{"formula": "InAlBSb3", "sg": "Cm", "xc": "DFT-PBEsol", "cell volume per atom [Å³/atom]": 26.6}
{"formula": "In5Ga2P6As", "sg": "P1", "case": "neutral vacant In site (site 2 of 5), vs. pure elements, 28 atoms/cell", "xc": "DFT-r2SCAN", "defect formation energy [eV]": 4.76}
{"formula": "Sr6ZnBi2(10-10) surface", "sg": "P-62m", "case": "7.6 Å slab", "xc": "BEEF-vdW", "remark": "doubtful", "density of electronic states g(E) within roughly 0.2 eV on either side of the Fermi level [states/eV per atom]": 0.540}
{"formula": "Ag2PbGeS4", "sg": "Ama2", "experiment": "band gap 1.82 eV (absorption onset)", "xc": "DFT (LDA)", "calculated largest energy gap near the Fermi level [eV]": 1.230, "calculated HOMO-LUMO gap [eV]": 1.230}
{"formula": "NiBi2", "sg": "Pa-3", "case": "Pb at the Bi position, 1 of 16 replaced", "xc": "MACE-MPA-0 (machine-learned potential)", "ΔE_sub [eV]": 0.19}
{"formula": "ZnO(110) surface", "sg": "I4/m", "case": "11.6 Å slab", "experiment": "ZnO (P63mc): electron affinity 4.2 eV (approximate value)", "xc": "DFT-HSE06", "electron affinity χ [eV]": 3.71}
{"formula": "IrAl5", "sg": "I4/mcm", "case": "neutral Ir vacancy, 48-atom cell, Al-rich", "xc": "DFT-r2SCAN", "defect formation energy [eV]": 1.59}
{"formula": "Ga2AlTe3", "sg": "C2/m", "case": "neutral O interstitial, 36-atom cell, from the pure elements", "xc": "r2SCAN+D4", "remark": "doubtful: it includes the strain energy of another functional's geometry", "defect formation energy [eV]": -3.61}
{"formula": "Hf5ZrCo4", "sg": "P4/mmm", "case": "Mn substituting for Co (14-fold site), 1 in 16", "xc": "DFT-PBEsol", "density of electronic states g(E) within roughly 0.4 eV on either side of the Fermi level [states/eV per atom]": 0.953, "spin polarisation of the electronic states near the Fermi level [%]": -0.20, "maximum atom-resolved spin moment [μB]": 0.678}
{"formula": "Sr2Nb2O7(110) surface", "sg": "C2/m", "case": "16.9 Å slab", "xc": "DFT-PBEsol", "surface energy σ [J m⁻²]": 0.57}
{"formula": "In3PAs2(10-10) surface", "sg": "P-3m1", "case": "3.4 Å slab", "xc": "DFT-r2SCAN", "WF [eV]": 4.47}
{"formula": "Ta4Mo3", "sg": "I4/mmm", "case": "Zr at the Ta position (14-fold site), 1 of 20 replaced", "xc": "DFT-HSE06", "remark": "doubtful: it includes the strain energy of another functional's geometry", "ΔE_sub [eV]": 0.88}